DFT results

| formula | symmetry | theory | remark | result | measured |
|---|---|---|---|---|---|
| Hg₃SeS₂ | Cc, No. 9 | HSE06 hybrid DFT | - | computed minimum direct band gap 0.17 eV; computed band gap with SOC 0.14 eV; computed Eg^dir (with SOC) 0.14 eV | - |
| strontium zincate | Pnma, No. 62 | HSE06 hybrid DFT | - | computed minimum direct band gap 3.85 eV; computed band gap with SOC 3.85 eV | SrZnO2 (Pnma): band gap 3.95 eV (nanostructure, optical absorption edge) |
| distorted antiperovskite Ca₃AsN | - | HSE06 hybrid DFT | - | computed minimum direct band gap 1.70 eV; computed band gap with SOC 1.68 eV | - |
| CsCuTcBr₆ | P312, No. 149 | r²SCAN+rVV10 | - | computed minimum direct band gap 0.43 eV | - |
| sulphotsumoite (Bi₃Te₂S) | - | HSE06 hybrid DFT | - | computed minimum direct band gap 0.16 eV; computed band gap with SOC 0.05 eV; computed Eg^dir (with SOC) 0.05 eV | - |
| Na2TlHoBr6 | R3 | HSE06 hybrid DFT | 4f levels left out | computed minimum direct band gap 4.92 eV; computed band gap with SOC 4.52 eV; computed Eg^dir (with SOC) 4.59 eV | - |
| Cs₂Zn₃SiP₄ | C222, No. 21 | HSE06 hybrid DFT | - | computed minimum direct band gap 1.27 eV; computed band gap with SOC 1.25 eV | - |
| LaCuF₅ | C2/c, No. 15 | HSE06 hybrid DFT | - | computed minimum direct band gap 4.87 eV | - |
| KGdSiS₄ | P2₁, No. 4 | HSE06 hybrid DFT | - | computed minimum direct band gap 3.85 eV | - |
| NaAcTi₂O₆ | Imm2, No. 44 | HSE06 hybrid DFT | - | computed minimum direct band gap 3.48 eV; computed band gap with SOC 3.47 eV; computed Eg^dir (with SOC) 3.47 eV | - |
| Rb₃CeY₂Te₆ | C2/m, No. 12 | r²SCAN+rVV10 | - | computed minimum direct band gap 1.04 eV; computed band gap with SOC 0.98 eV | - |
| Ba3TiSn2O9 | P-3m1 | HSE06 hybrid DFT | - | computed minimum direct band gap 4.58 eV; computed band gap with SOC 4.32 eV; computed Eg^dir (with SOC) 4.54 eV | - |